{"formula": "2H-WSe2", "xc": "r²SCAN+rVV10", "bulk over shear modulus": 1.37, "longitudinal sound speed [km/s]": 3.36, "transverse sound speed [km/s]": 2.04, "mean sound speed [km/s]": 2.25, "Debye temperature [K]": 245, "minimum lattice thermal conductivity [W/(m K)]": 0.55, "measured": "Debye temperature 235 K (polycrystal, calorimetric, relaxation calorimetry)"}
{"formula": "Ra6Te5S", "sg": "C2/m", "xc": "r²SCAN+rVV10", "mean Bader basin volume (Ra) [Å³]": 34.5, "mean Bader basin volume (Te) [Å³]": 57.7, "mean Bader basin volume (S) [Å³]": 43.8}